Simulation summary

With PBE, we obtain for monoclinic InGaPAs in Pm (superlattice with 2/2 periodicity) a volume of 25.0 Å³/atom.
Calculations on B1 cesium bromide with PBE yield a volume of 50.4 Å³/atom.
Calculations on tetragonal Mg4SiGe in P4/nmm (superlattice with 2/2 periodicity) with PBE (remark: doubtful: it includes the strain energy of another functional's geometry) yield a formation energy of -0.21 eV/atom.
Calculations on a sheet of CdCl2 (cadmium(II) chloride) (two monolayers in the same orientation, chlorine above chlorine) with HSE06 yield a theoretical smallest direct gap of 5.228 eV.
With PET-OMat-S (machine-learned potential), we obtain for a sheet of VSSe (remark: doubtful: it includes the strain energy of another functional's geometry) a formation energy of -0.78 eV/atom.
With PBEsol, we obtain for trigonal AgGaTe2 (silver gallium telluride) in P3m1 a density of states within about 0.4 eV of the Fermi level of 0.308 states/eV per atom.
Calculations on trigonal VGeSe4 in P-3m1 (superlattice with 1/1 periodicity) with PBE+D3(BJ) yield a theoretical band gap of 0.00 eV.
With PBE+D3, we obtain for a sheet of InBiPBr a theoretical band gap of 0.00 eV.
Calculations on orthorhombic Fe4NiPtB6 in Amm2 (superlattice with 1/1 periodicity) with PBE yield a largest spin moment on one atom of 0.847 μB.
As measured, TiCo2Al (Fm-3m) has a formation enthalpy of -220 kJ/mol (powder, 298 K, high-temperature direct synthesis calorimetry). With PET-OMat-S (machine-learned potential), we obtain for TiCo2Al in P4/mmm a formation energy of -0.55 eV/atom.
With PBE, we obtain for tetragonal Cu6PdRhN2 in P4/mmm (superlattice with 1/1 periodicity) a density of 8.818 g/cm³, a mean distance to the nearest neighbour of 2.098 Å, a lattice constant a of 3.874 Å, a lattice constant c of 7.761 Å, a mean distance from Pd to its 12 nearest neighbours of 2.746 Å and a mean distance from Rh to its 12 nearest neighbours of 2.736 Å.
With PET-MAD-S 1.6 (machine-learned potential), we obtain for In2Ga4AsPSb4 in P3m1 (1 + 1 superlattice) a bulk modulus of 52 GPa.
With PBE+D3, we obtain for trigonal AlGaAs2 in P3m1 (superlattice with 2/2 periodicity) an electron effective mass of 0.08 m_e.
Calculations on monoclinic Hf5Ti5Nb2 in Pm (superlattice with 1/1 periodicity) with PBE yield a volume of 19.6 Å³/atom.
Calculations on trigonal NbWAl10 in P321 (superlattice with 2/2 periodicity) with PBEsol yield a formation energy of -0.19 eV/atom.
Calculations on a sheet of ScSbTe3 (double layer, interlayer rotation 180°, Te at the Sb top site) with PBE+D3(BJ) (remark: doubtful: the gap is so narrow that the bands may be crossed or inverted) yield a theoretical smallest direct gap of 0.062 eV.